DFT results

[GGA-PBEsol] Sr₂CaRuO₆ (I4/m): average volume per atom = 13.3 Å^3/atom
[rVV10] In₃GaTe₂Se₂ (R3m): bulk modulus B_0 = 26 GPa
[r2SCAN meta-GGA] copper(I) tetracyanoborate (P4̄3m): calculated energy band gap = 3.45 eV
[SevenNet-l3i5+D3(BJ) (machine-learned potential)] chalcopyrite magnesium silicon arsenide (I4̄2d), biaxially strained by +1.5% in the (001) plane (remark: without LO-TO splitting): highest phonon wavenumber at q = 0 (without LO–TO splitting) = 375 cm^-1
[mBEEF] CaAl₂C₂ (P3̄m1), biaxially strained by -3.6% in the (0001) plane: average volume per atom = 12.2 Å^3/atom
[GGA-PBEsol] Hg5Se2Te3 (R3m) (remark: without LO-TO splitting): highest phonon wavenumber at q = 0 (without LO–TO splitting) = 165 cm^-1
[HSE06 hybrid DFT] NaSbTe₂ (P4mm): calculated energy band gap = 0.34 eV; vs experiment: NaSbTe2 (alloy, Fm-3m): band gap = 0.47 eV
[DFT-LDA] Ba₂CaScSb₂ (P4̄m2) (remark: doubtful: the average over energy may be far from the value at the Fermi level itself, and can even change the other way): electronic density of states near the Fermi level (within about 0.4 eV) = 1.334 states/eV per atom